DFT results

MoZrN$_{2}$ (P-6m2) / r²SCAN+SOC (remark: doubtful) / mean Fermi speed 2.568 10⁵ m/s
Sc4PdAg3 (P4/mmm) / GGA-PBEsol / K$_{0}$ 99 GPa
Ag3In2Sn3 (R-3m) / GGA-PBEsol / average DOS within approximately ±0.2 eV of the Fermi level 0.333 states/eV per atom
Mn$_{2}$SnAl (P4/mmm) / GGA-PBEsol / average DOS within approximately ±0.2 eV of the Fermi level 0.917 states/eV per atom / mean Fermi speed 2.915 10⁵ m/s / spin polarization around the Fermi energy -28.73 % / max. atomic spin moment m$_{s}$ 2.259 μ_B
Zr2Nb2Ge3 (C2/m), +1.5% biaxial strain in the (001) plane / r²SCAN / first-shell Ge bond distance (max.) 3.014 Å / perpendicular strain ε$_{⊥}$ along the (001) normal -0.913 %
YSc3O6 (R-3) / MACE-MPA-0 (machine-learned potential) / K$_{0}$ 129 GPa
PuAl$_{3}$ (R-3m), uniaxial strain ε = +3.6% along [11-20] / GGA-PBEsol (remark: not the ground state) / mean transverse normal strain -0.952 %
ordered In$_{2.5}$Al$_{0.5}$P$_{2}$Bi (P3m1) / SevenNet-l3i5 (machine-learned potential) / Hill-averaged shear modulus G$_{H}$ 14.51 GPa / E$_{Hill}$ 39.30 GPa / elastic stiffness c11 65.36 GPa / elastic stiffness c12 30.12 GPa / elastic stiffness c13 34.85 GPa / elastic stiffness c33 77.14 GPa
Fe$_{2}$CoPdNi$_{4}$ (P4/mmm) / r²SCAN / mean atomic volume 11.5 Å^3/atom
La$_{2}$NiAlO$_{6}$ (R-3), AFM, alternating (10-10) planes / r²SCAN / mean atomic volume 11.2 Å^3/atom
ZnNbVO$_{6}$ (Cm) / GGA-PBEsol / reciprocal of the direction-averaged inverse hole effective mass 1.523 m_0
NbIr$_{2}$ (C2/m), in the CrIr$_{2}$ lattice / r²SCAN+rVV10 / average DOS within approximately ±0.2 eV of the Fermi level 0.782 states/eV per atom
TaVNi$_{8}$ (Pmmm) / r²SCAN / E$_{form}$ -0.07 eV per atom
PbS (Cmcm) / rVV10 / mean atomic volume 27.0 Å^3/atom; vs experimental value: PbS (Fm-3m): volume = 26.06 Å³/atom (250 K, diffraction)
ordered In$_{0.5}$Ga$_{0.25}$Al$_{0.25}$N (Amm2), uniaxial strain ε = +0.5% along [100] / B3PW91 / calculated E$_{g}$ 2.18 eV
Ti$_{2}$Pt$_{2}$InSb (I-42d), +2.4% (001) biaxial strain / r²SCAN / mean atomic volume 20.3 Å^3/atom
SrPbLa2CoTe2O12 (R3), on the lattice of BaSrLa2CoTe2O12 / HSE / nearest-neighbor distance averaged over all atoms 2.057 Å / average distance from the Pb site to its 12 nearest neighbors 2.990 Å
NaLiZnTe2 (P3m1), +3% biaxial strain in the (0001) plane / GLLB-SC / calculated smallest valence-to-conduction band gap at the same k-point 1.523 eV
Ba$_{2}$CdH$_{6}$ (I4/mmm) / RPA@r²SCAN / E$_{form}$ -0.38 eV per atom
La$_{2}$Co$_{2}$Ga (R-3m) / HSE / average DOS within approximately ±0.2 eV of the Fermi level 0.886 states/eV per atom
PF$_{3}$ (P6$_{3}$), P = 2 GPa / MVS (remark: doubtful) / reciprocal of the direction-averaged inverse hole effective mass 8.922 m_0
N$_{2}$O (Pnma), P = 2 GPa / HSE06+D3 (remark: doubtful) / reciprocal of the direction-averaged inverse hole effective mass 3.280 m_0
CoPtSe4 (P2/c) / PBEsol+DMFT / largest long-lived d-shell local moment in the paramagnetic state 0.075 μ_B / maximum instantaneous local moment of a d shell 1.341 μ_B / quasi-particle mass in units of the bare band mass 1.109
D8m W$_{5}$Si$_{3}$ / r²SCAN / mean atomic volume 14.3 Å^3/atom
CdAl2O4 (Imma), +3% biaxial strain in the (001) plane / MACE-MPA-0 (machine-learned potential) / E$_{strained}$ − E$_{unstrained}$ 13.72 meV/atom / mean biaxial stress (tension positive) 6.390 GPa
FeCo9Pt2 (P3m1), +2% biaxial strain in the (11-20) plane / MACE-MPA-0 (machine-learned potential) / E$_{strained}$ − E$_{unstrained}$ 10.58 meV/atom / mean biaxial stress (tension positive) 6.874 GPa
Pb$_{2}$Hg$_{2}$ZnSe$_{5}$ (I-4m2) / GGA-PBEsol / E$_{form}$ -0.27 eV per atom
VSnO$_{4}$ (I4$_{1}$md), uudd state / GGA-PBEsol / average DOS within approximately ±0.4 eV of the Fermi level 0.411 states/eV per atom / max. atomic spin moment m$_{s}$ 0.901 μ_B / relative energy (FM start = 0) 47.97 meV per V atom
K$_{2}$LiBi (Cmcm) / HSE / E$_{form}$ -0.50 eV per atom
LuNiPd$_{3}$In (R3m) / r²SCAN (remark: doubtful: it includes the strain energy of another functional's geometry) / E$_{form}$ -0.59 eV per atom
VOI (P2/c) / vdW-DF-C09 / max. atomic spin moment m$_{s}$ 1.627 μ_B
MgIrAgIn (P-43m) / MS-PBEl (remark: doubtful: it includes the strain energy of another functional's geometry) / E$_{form}$ -0.19 eV per atom